First-principles data

formula & symmetry & case & theory & remark & result & measured \\
\hline
TiMoN2O2 & C2/m & -0.5% biaxial strain in the (010) plane & PBEsol & - & cell length a 12.63 Å; unit-cell edge length b 3.733 Å; c 6.560 Å; crystallographic density D_x 4.580 g/cc; nearest-neighbor distance averaged over all atoms 1.847 Å; distance from oxygen to the closest atom in its first coordination shell 1.801 Å & - \\
Ta3Mo3C2N & P3 & - & LDA & doubtful: it includes the strain energy of another functional's geometry & E_f -0.64 eV per atom & - \\
LiPbAs & P42/mmc & - & optB88-vdW & - & volume 29.5 Å³ per atom & - \\
Ga2AlSb3 & Imm2 & - & PET-OMat-S (machine-learned potential) & - & volume 30.1 Å³ per atom & - \\
Hf2RuNiSi2 & R-3m & - & PBEsol & doubtful & electronic density of states near the Fermi level (within about 0.2 eV) 0.275 states/eV per atom & - \\
TiS2 & P-3m1 & uniaxially strained by +1.5% along [11-20] & LDA & - & volume 17.4 Å³ per atom & unstrained TiS2 (P-3m1): volume 18.96 Å³/atom (diffraction) \\
CoPd & P3m1 & - & r²SCAN & - & net magnetic moment μ 1.15 μB/atom & CoPd (phase not stated): saturation moment per atom 1.16 μB \\
Zn2SbI & P3m1 & - & MACE-MPA-0+D3(BJ) (machine-learned potential) & - & lowest Γ-point phonon frequency excluding acoustic modes (imaginary reported as negative) 26.20 cm-1 & - \\
matlockite-type PbFI & - & - & HSE06@PBE & - & theoretical band-gap energy 2.72 eV & - \\
W2Ta & I4/mmm & - & SevenNet-0 (machine-learned potential) & - & volume 16.8 Å³ per atom & - \\
Sc2AlGa3N6 & Cm & under 3 GPa pressure & PBE & - & longest N–X distance (X = first-shell neighbor) 2.199 Å; ΔV/V_0 -6.227 % & - \\
Sn2GeSiO8 & Pm & +0.5% (001) biaxial strain & rigid-ion Morse (force field) & - & strain energy E_s 0.583 meV/atom; mean in-plane stress σ_∥ (positive = tensile) 1.824 GPa & - \\
SnGeSSe3 & P3m1 & - & r2SCAN+D3(BJ) & - & electron band mass 0.38 m₀ & - \\
MoCo2B4 & Immm & - & vdW-DF-cx & - & electronic density of states near the Fermi level (within about 0.2 eV) 0.270 states/eV per atom & - \\
1T-TaSe2 & - & - & optB88-vdW & without LO-TO splitting & highest-frequency Γ mode without LO–TO splitting 257 cm-1 & - \\
Tm3Co8Sn4 & P63mc & - & PBE & - & E_f -0.29 eV per atom & - \\